{"formula": "Mg3BiPAs2", "sg": "P-6m2", "xc": "HSE06", "theoretical energy band gap [eV]": 0.0}
{"formula": "SrCaAsI", "sg": "Pmm2", "case": "-0.5% biaxial strain in the (001) plane", "xc": "HSE03", "theoretical energy band gap [eV]": 1.2}
{"formula": "ordered BaI0.25Cl1.75", "sg": "Pm", "xc": "HSE06@PBE", "theoretical energy band gap [eV]": 5.2}
{"formula": "ruthenium palladium nickel silicide RuPdNi2Si4", "sg": "Pm", "xc": "BLYP", "theoretical energy band gap [eV]": 0.0}
{"formula": "ordered Ge0.5Si2.5N4", "sg": "Pm", "xc": "AM05", "theoretical energy band gap [eV]": 4.0}
{"formula": "Ge4PbSi3", "sg": "Amm2", "case": "+6.75% shear, axes [001] and [010]", "xc": "B3LYP", "remark": "doubtful: the step to a band edge, which was taken from another method's bands, may not hold here", "theoretical energy band gap [eV]": 0.0}
{"formula": "Al3In2NP4", "sg": "R3m", "case": "pressure: 2 GPa", "xc": "PBEsol", "theoretical energy band gap [eV]": 0.0}
{"formula": "BaINNa2", "sg": "P4/mmm", "xc": "r2SCAN", "theoretical energy band gap [eV]": 0.0}
{"formula": "SbSI", "sg": "P21/m", "case": "-1% uniaxial strain along [100]", "lab value": "unstrained SbSI (paraelectric orthorhombic Pnma): band gap 1.89 eV (single crystal, 300 K, optical absorption spectroscopy)", "xc": "TPSS", "theoretical energy band gap [eV]": 1.4}
{"formula": "gallium selenide", "case": "2D sheet", "xc": "HSE06@PBE", "theoretical energy band gap [eV]": 2.6}
{"formula": "CaZrCd4Sb4", "sg": "P2/m", "case": "-1% biaxial strain in the (001) plane", "xc": "PBE", "theoretical energy band gap [eV]": 0.0}
{"formula": "CaMn2O12Si4", "sg": "C2", "xc": "PBEsol", "theoretical energy band gap [eV]": 0.4}
{"formula": "orthorhombic cesium lead bromide", "case": "biaxially strained by -1.2% in the (001) plane", "xc": "PBEsol", "theoretical energy band gap [eV]": 2.8}
{"formula": "sodium lithium fluoride NaLi2F3", "sg": "P2/m", "xc": "PBE", "theoretical energy band gap [eV]": 7.7}
{"formula": "strontium nickel oxide Sr2Ni2O5", "sg": "P4/mmm", "xc": "rVV10", "theoretical energy band gap [eV]": 0.0}
{"formula": "AgAlSSe", "sg": "R3m", "xc": "PBEsol", "theoretical energy band gap [eV]": 0.0}
{"formula": "silver bismuth oxide AgBiO2", "sg": "P4mm", "case": "pressure: 1.5 GPa", "xc": "HSE06", "remark": "doubtful: the step to a band edge, which was taken from another method's bands, may not hold here", "theoretical energy band gap [eV]": 0.7}
{"formula": "nickel bromide", "sg": "P-3m1", "lab value": "NiBr2 (phase not stated): band gap 3.5 eV (charge-transfer gap)", "xc": "rev-vdW-DF2", "theoretical energy band gap [eV]": 0.4}
{"formula": "Hg3STe2", "sg": "P3m1", "case": "at the lattice parameters of Cd3STe2", "xc": "r2SCAN", "theoretical energy band gap [eV]": 0.0}
{"formula": "ScAsO4", "sg": "I-4m2", "case": "on the lattice of ScSbO4", "xc": "PBEsol0", "theoretical energy band gap [eV]": 6.9}
{"formula": "CuAu-ordered In0.5Ga0.5P", "case": "biaxially strained by -2% in the (001) plane", "lab value": "unstrained In0.5Ga0.5P (alloy, F-43m): band gap 1.92 eV (298 K, totally disordered alloy, near 1:1 Ga:In)", "xc": "GW (G0W0@PBE)", "theoretical energy band gap [eV]": 1.4}
{"formula": "sodium chloride", "sg": "P63/mmc", "lab value": "NaCl (Fm-3m): band gap 9.0 eV (approximate, optical absorption)", "xc": "r2SCAN", "theoretical energy band gap [eV]": 5.1}
{"formula": "lanthanum silver hafnium oxide La2Ag2Hf3O10", "sg": "I4/mmm", "xc": "r2SCAN+rVV10", "theoretical energy band gap [eV]": 1.9}
{"formula": "HfSSe", "case": "2D sheet", "xc": "HSE03", "theoretical energy band gap [eV]": 1.4}
{"formula": "InSbSeTe2", "sg": "R3m", "case": "biaxially strained by -1.5% in the (0001) plane", "xc": "PBE+D3(BJ)", "theoretical energy band gap [eV]": 0.0}
{"formula": "CaFeSi2O6", "sg": "C2/c", "case": "-1.5% uniaxial strain along [001]", "xc": "r2SCAN", "theoretical energy band gap [eV]": 0.0}
{"formula": "cubic perovskite barium titanate", "case": "uniaxial strain ε = +4.5% along [001]", "lab value": "unstrained BaTiO3 (Pm-3m): band gap 3.41 eV (thermal gap from high-temperature equilibrium conductivity (above 600 C), conductivity minimum vs PO2)", "xc": "r2SCAN", "theoretical energy band gap [eV]": 2.1}
{"formula": "ZrPtSi", "sg": "P4222", "case": "+1% uniaxial strain along [100]", "xc": "PBEsol", "theoretical energy band gap [eV]": 0.0}
{"formula": "ordered Mg0.5Zn0.5Te", "sg": "P3m1", "xc": "r2SCAN+D3(BJ)", "theoretical energy band gap [eV]": 1.9}
{"formula": "zinc-blende beryllium selenide", "lab value": "band gap 4.2 eV", "xc": "PBEsol", "theoretical energy band gap [eV]": 2.5}
{"formula": "Cl3Cs2GeI3", "sg": "R3m", "xc": "PBE", "theoretical energy band gap [eV]": 0.2}
{"formula": "Ga3AlN4", "sg": "P3m1", "case": "+2% uniaxial strain along [0001]", "lab value": "Ga3AlN4 (alloy, P63mc): band gap 3.95 eV (film, 106 nm, 300 K, spectroscopic ellipsometry)", "xc": "GW (G0W0@PBE)", "theoretical energy band gap [eV]": 3.1}